Simulation summary

When TiIrGe (112) (space group Pnma) is calculated with r2SCAN, the specific surface energy is 1.67 J/m2.

As measured, SbCl5 (P63/mmc) has a volume of 31.50 Å³/atom (diffraction). When SbCl5 (space group P63/mmc) is calculated with rev-vdW-DF2, the average volume per atom is 31.2 Å³/atom.

When TlPt2S3 (space group P-3m1) is calculated with HSE06, the heat of formation is -0.56 eV atom⁻¹.

We ran r²SCAN+DMFT at 600 K with a fixed double counting on ScMn2 (space group Cmcm) and found that its relative change in resistivity for a tenfold reduction in the assumed scattering rate is 20 %, its DMFT-calculated S²/ρ in the PM phase at 600 K is 0.1 μW/(cm K²) and its electronic thermal conductivity κe in the paramagnetic state at 600 K from DMFT is 11.7 W/(m K).